α-B2O3 (P3121): theory against experiment

Lattice constant a. Calculations give 4.351 Å with DFT-PBEsol and 4.346 Å with DFT-r2SCAN. Experiment gives 4.336 Å (diffraction), 4.336 Å and 4.33 Å (hexagonal).

Cohesive energy. Calculations give 6.63 eV/atom with AFQMC on cohesion (with the RPA's size correction), 6.29 eV/atom with the RPA on formation and cohesion (on r2SCAN's orbitals), 6.81 eV/atom with r2SCAN+rVV10, 6.71 eV/atom with diffusion Monte Carlo on cohesion (with LDA's fixed nodes) and 6.72 eV/atom with DFT-r2SCAN. Experiment gives 6.4718 eV per atom (hexagonal, 0 K).

Volume. Calculations give 9.14 Å³/atom with DFT-r2SCAN, 9.54 Å³/atom with DFT-HSE06, 9.108 Å³/atom with PET-OMAD-S (machine-learned potential), 9.16 Å³/atom with r2SCAN+U, 8.97 Å³/atom with HSEsol, 9.5 Å³/atom with PBE0, 9.06 Å³/atom with the RPA on the volume (on r2SCAN's orbitals), 8.514 Å³/atom with DFT (LDA), 8.88 Å³/atom with r2SCAN+rVV10, 9.08 Å³/atom with r2SCANh, 10.18 Å³/atom with MACE-MPA-0 (machine-learned potential), 9.304 Å³/atom with DFT-PBE, 9.115 Å³/atom with DFT-PBEsol and 8.552 Å³/atom with vdW-DF-C09. Experiment gives 9.05 Å³/atom (diffraction).